ZrNb2Ni2B4 in Immm by r²SCAN => energy of formation -0.72 eV/atom
LiBe4Al3N6 in P-3m1 by r²SCAN => energy of formation -1.24 eV/atom
Li10Be2O7 in P-1, #2 by GGA-PBE => energy above competing phases 15 meV/atom
CoCrO3 in R-3, #148 by r2SCAN+U => largest atomic moment 2.36 μB, magnetisation 0.00 T, lead of parallel spins over the best other order -49.4 meV per magnetic atom
GaCrCl3 in Cc, #9 by r2SCAN+U => density 3.13 g/cm³
Os2VAl in Pm-3m, #221 by r²SCAN => density 14.09 g/cm³, energy above competing phases 18 meV/atom, cohesive energy 6.68 eV/atom, states at Fermi level 0.21 per eV per atom
CrTeO3F3 in R3, #146 by r2SCAN+U => density 4.91 g/cm³
Lu2HfN3Br in R-3m, #166 by HSE06 => calculated band gap 2.61 eV
Mg2Ru3Ir2Si3 in R-3m, #166 by r²SCAN => volume 13.0 Å³/atom
LaNi2B3 in C2/m by GGA-PBE => net moment 0.00 μB/atom
BaSrInTaO6 in I-4, #82 by r²SCAN => volume 13.9 Å³/atom
Sr4NiGe3O12 in C2/m, #12, no spin by r²SCAN => density 5.90 g/cm³, cohesive energy 5.21 eV/atom
Zr3PdPt2Sn3 in P3m1, #156 by HSE06 => calculated least direct gap 1.77 eV
Li2HfN2 in P42/nmc by HSE06 => calculated least direct gap 4.12 eV
RbKLuYO4 in Pmma, #51 by r²SCAN => energy of formation -2.98 eV/atom
BeSiN2 (beryllium silicon nitride) in Pmc2_1, #26 by r²SCAN => density 3.26 g/cm³, cohesive energy 5.91 eV/atom; vs experimental value: BeSiN2 (wurtzite, P63mc): density 3.12 g/cm³ (pycnometric)
RbMn2AsPo in P4/nmm by r²SCAN => density 5.55 g/cm³, energy above competing phases 89 meV/atom, cohesive energy 3.03 eV/atom, states at Fermi level 0.59 per eV per atom
AgInTe2 (silver indium telluride) in I-42d, #122 by HSE06+D3 => volume 32.3 Å³/atom; vs experimental value: volume 33.02 Å³/atom (diffraction)
Cs2Os2O9 in Cm, #8 by r²SCAN => net moment 0.00 μB/atom
K3VS4 (potassium tetrathiovanadate) in I-43m, #217 by r2SCAN+rVV10 => density 2.27 g/cm³, energy above competing phases 54 meV/atom, cohesive energy 3.84 eV/atom
Re5CoAl3 in Fmm2, #42 by r²SCAN => volume 13.7 Å³/atom
Li4Sn in R-3m, #166 by r²SCAN => shear modulus 14.7 GPa, Young's modulus 37 GPa
BaMgNH in P4/nmm, #129 by HSE06 => calculated least direct gap 2.92 eV
Rb2CrCl4 in Cmce by GGA-PBE => energy of formation -1.60 eV/atom
Li6YSb3 in R-3m, #166 by HSE06 => calculated band gap 0.46 eV
RuTa2N2 in I4/mmm, #139 by r²SCAN => net moment 0.18 μB/atom
Re3PtB5 in P3m1, #156 by GGA-PBE => net moment 0.00 μB/atom
cubic perovskite barium ruthenate in Pm-3m, #221 by r²SCAN (remark: metallic, and in good metals electrons carry most of the heat) => Debye mean of the sound speeds 4.10 km/s, highest sound speed in any direction 6.60 km/s, lowest sound speed in any direction 3.59 km/s, acoustic impedance of a polycrystal 47.7 MRayl, least lattice thermal conductivity at 300 K by Cahill's model 1.17 W/(m K)
Cr2F7 in C2/c, #15 by r2SCAN+U => volume 13.4 Å³/atom
LiTi2Cl6 in C2, #5 by r2SCAN+U+rVV10 => energy of formation -1.92 eV/atom
Y6Ni9Zn14 in Fm-3m, #225 by r²SCAN => volume 15.5 Å³/atom
cubic sodium tantalate in Pm-3m, #221 by r²SCAN => bulk modulus 213 GPa